compound & symmetry & system & method & remark & result & experimental value \\
\hline
Cr2AgLi3F12 & P-3, #147 & - & PBE+U & - & ΔEf -2.74 eV atom⁻¹ & - \\
α-quartz SiO2 & - & +1% biaxial strain in the (0001) plane & WC & - & energy relative to the unstrained structure 0.527 meV/atom; mean in-plane normal stress in the tension-positive convention 0.720 GPa & - \\
beta-Li3PO4 & - & -1.5% biaxial strain in the (100) plane & HSE06@PBE & - & calculated electronic band gap 7.80 eV & unstrained Li3PO4 (Pnma): optical gap = 8.37 eV (single crystal, 78 K, optical absorption edge at K = 100 cm-1) \\
MoRu & Amm2 & - & PET-MAD-S 1.6 (machine-learned potential) & - & ΔEf 0.18 eV atom⁻¹ & - \\
ordered Sc0.8In0.2N & C2/m, #12 & - & r²SCAN & - & electron effective mass m* 0.42 mₑ & - \\
vacancy-ordered double perovskite Cs2PtCl6 & Fm-3m & - & r²SCAN & without LO-TO splitting & maximum zone-center phonon frequency (no LO-TO splitting) 331 1/cm & highest zone-centre phonon = 335 cm⁻¹ (powder, Raman) \\
GaIn2P3 & Cm, #8 & Cm order & WC & doubtful: it includes the strain energy of another functional's geometry & energy per atom referenced to the Imm2 atomic arrangement 6.107 meV/atom & - \\
CrB-type YSi & Cmcm, #63 & - & PBEsol & - & mean density of states in a window of roughly ±0.2 eV centred on EF 0.534 states/eV per atom; average Fermi velocity 4.295 10⁵ m/s; Drude ħω_p (rms average over x, y and z) 3.720 eV; direction-averaged ρλ 17.04 10⁻¹⁶ Ω m² & - \\